First-principles data

crystal; symmetry; system; method; result; measured
ordered CdS0.5Se0.5; P3m1, no. 156; -; DFT-HSE06; theoretical minimum vertical band gap 1.793 eV; -
Ba4Co2Cr2O9; Fmm2, no. 42; -; PBE+U; "a-axis lattice constant 8.117 angstrom; unit-cell parameter b 8.281 angstrom; lattice constant c 15.53 angstrom"; -
GdFeO3-type SrRuO3; -; ε_biax = +1.2% in the (100) plane; DFT-r2SCAN; atomic volume 12.2 Å³ per atom; unstrained SrRuO3 (Pnma): volume = 12.08 Å³/atom (diffraction)
Pb2CGe; P-4m2, no. 115; [001], [100] shear strain component = +1.5%; DFT-PBE; "mean nearest-neighbour distance 2.484 angstrom; shortest bond length from C to its first coordination sphere 2.401 angstrom; maximum first-shell bond length around carbon 2.410 angstrom"; -
SnAl3; Cmmm, no. 65; -; DFT-PBEsol; elastic Debye temperature θ_D 197.2 K; -
Pb3F5I; Cmc21, no. 36; [010], [100] shear strain component = +2.4%; DFT-PBEsol; electron band mass 0.82 m0; -
MnFeNi6; P4/mmm, no. 123; -; DFT-PBEsol; "electronic DOS in a window of about ±0.2 eV centered on the Fermi energy 0.738 states/eV per atom; spin polarization around the Fermi energy -33.50 %; largest local spin magnetic moment μ_spin 3.149 Bohr magnetons"; -
HfSTe; -; two-dimensional structure; DFT-PBE; E_form -1.04 eV per atom; -
ScTaO4; P-4m2; at 5 GPa; LAK; theoretical band gap 3.32 eV; -
Cr3TaCN3; P3m1, no. 156; uniaxial [0001] strain of -0.8%; DFT-PBEsol; "electronic DOS in a window of about ±0.2 eV centered on the Fermi energy 0.415 states/eV per atom; E_strained − E_unstrained 1.278 meV per atom; applied uniaxial stress (σ > 0 for tension) -5.909 GPa"; -
pyrite-type RuS2; -; -; DFT-PBE; hole effective mass (harmonic mean over directions) 0.953 m0; -
FeMn; P4/mmm, no. 123; -; CHGNet 0.3.0 (machine-learned potential); atomic volume 10.5 Å³ per atom; -
Pb2CoVO6; Pmm2, no. 25; -; DFT-PBEsol; E_form -1.53 eV per atom; -
IrCo2; P-3m1, no. 164; ε_biax = +0.8% in the (0001) plane; DFT (LDA); net magnetic moment μ 1.01 μB per atom; -
NaCl-type GaTe; -; -; DFT-PBE; "volumetric mass density 6.380 g cm⁻³; mean nearest-neighbour distance 2.950 angstrom; a-axis lattice constant 5.901 angstrom; mean distance between the tellurium site and the 6 closest atoms 2.950 angstrom"; GaTe (monoclinic, C2/m): density = 5.44 g/cm³
TaGeSi; Fdd2, no. 43; -; DFT-r2SCAN; E_form -0.26 eV per atom; -